* monoclinic ordered Sn0.25Ge0.75S0.25Se0.75 in Pm: rev-vdW-DF2 a-axis lattice constant 4.426 Å, b 3.904 Å, c-axis length 11.05 Å, D_calc 5.268 g/cm^3, avg. NN distance r_NN 2.561 Å, lattice angle β of the conventional cell 90.05 degrees
* Li2MgGeO4 in C2/m: r2SCAN electron band mass 0.44 mₑ
* monoclinic Hf2W5N7 in C2/m: PET-OMAD-S (machine-learned potential) heat of formation -0.57 eV atom⁻¹
* Sc2InGaO6 in P-3m1: PBE computed bandgap energy 2.22 eV
* cubic AuIn2 in Fm-3m: CHGNet 0.3.0 (machine-learned potential) longitudinal acoustic velocity (polycrystalline average) 2.179 km/s, S-wave velocity of the polycrystalline material 0.566 km/s, Debye characteristic temperature from elastic data 65.84 K [expt.: Debye temperature = 187 K]
* tetragonal ordered Sn0.25Ge0.625Si0.125 in I-42m, +2% equibiaxial strain in (001): PBEsol ΔE vs. the undeformed cell 6.221 meV atom⁻¹, average in-plane stress (σ_xx + σ_yy)/2 (tensile > 0) 1.988 GPa
* tetragonal KIn2CP in P4mm, -2.25% equibiaxial strain in (110): LAK computed bandgap energy 0.15 eV
* monoclinic ordered NbAs0.5P0.5 in Cm, under uniaxial strain of +1% in the [001] direction: PET-OMat-S (machine-learned potential) ΔE vs. the undeformed cell 1.060 meV atom⁻¹, uniaxial stress (tension positive) 1.964 GPa
* Ge3N4 in I-43d, -0.75% biaxial strain in the (110) plane: PBE (remark: doubtful) m_h* (harmonic average over directions) 1.540 mₑ
* rock-salt ScN in Fm-3m, -2.4% uniaxial strain along [110]: AM05 mean atomic volume 11.0 Å³ per atom [expt.: unstrained ScN (Fm-3m): volume = 10.94 Å³/atom (diffraction)]
* A15 V3Al: WC heat of formation -0.13 eV atom⁻¹
* tetragonal Ru2Co2PtAl5 in P4mm, under uniaxial strain of +2.4% in the [001] direction: PBE a-axis lattice constant 2.963 Å, c-axis length 14.98 Å, D_calc 8.203 g/cm^3, avg. NN distance r_NN 2.544 Å, shortest center-to-vertex distance in the Pt coordination polyhedron 2.664 Å, largest Pt–ligand distance in the first coordination shell 3.127 Å
* α-Si3N4 in P31c, -0.5% uniaxial strain along [0001]: GFN1-xTB (tight binding) electron band mass 0.87 mₑ [expt.: Si3N4 (amorphous): electron mass = 0.5 m_e (film, approximate value)]
* monoclinic ZrTaSi4 in P2: MACE-MPA-0 (machine-learned potential) heat of formation -0.48 eV atom⁻¹
* rhombohedral Ta4CrC5 in R-3m, -1% equibiaxial strain in (10-10): PBEsol ε_⊥ (normal to the (10-10) plane) 0.664 %
* orthorhombic SnSe in Pnma: GW (G₀W₀@PBE) (remark: doubtful) computed bandgap energy 0.78 eV [expt.: band gap = 0.86 eV (α)]